AgZn2GaO4 (Aem2, No. 39) by WC (remark: doubtful: it includes the strain energy of another functional's geometry) -> formation energy per atom -1.24 eV/atom
Hf2PtS6 (P-3m1) by PET-OMat-S+D3(BJ) (machine-learned potential) -> formation energy per atom -1.29 eV/atom
CdMgSSe (Pmm2, No. 25) by GGA-PBEsol -> formation energy per atom -0.96 eV/atom
SrMnO3 (R-3c, No. 167) by MS-B86bl (remark: not the ground state) -> formation energy per atom -2.23 eV/atom
RuGa2 (P4/mmm) by r²SCAN -> formation energy per atom -0.35 eV/atom [experimental value: RuGa2 (Fddd): formation enthalpy -123 kJ/mol (give or take 0.017, by direct synthesis calorimetry)]
MgHg2ZnTe4 (R3m, No. 160) by WC -> formation energy per atom -0.33 eV/atom
Ca4CdPb2 (R-3m, No. 166) by LDA (remark: doubtful: it includes the strain energy of another functional's geometry) -> formation energy per atom -0.58 eV/atom
Sr2Rh2GeSi (P4mm, No. 99) by vdW-DF2 (remark: doubtful: it includes the strain energy of another functional's geometry) -> formation energy per atom -0.62 eV/atom
TiCr5Tl2 (P-4m2, No. 115) by HSE (remark: doubtful: it includes the strain energy of another functional's geometry) -> formation energy per atom 1.25 eV/atom
NiAlSn (I4mm, No. 107) by GGA-PBEsol -> formation energy per atom -0.13 eV/atom
Y3GeC (Pm-3m, No. 221) by r²SCAN -> formation energy per atom -0.71 eV/atom
SnGe6S2Se5 (C2/m, No. 12) by vdW-DF2 (remark: doubtful: it includes the strain energy of another functional's geometry) -> formation energy per atom -0.17 eV/atom